Cs11Tl6Cl29 (C2/m): calculated and measured properties

Volume. Calculations give 31.33 Å³/atom with r2SCAN+rVV10. In the lab it is 32.17 Å³/atom (diffraction).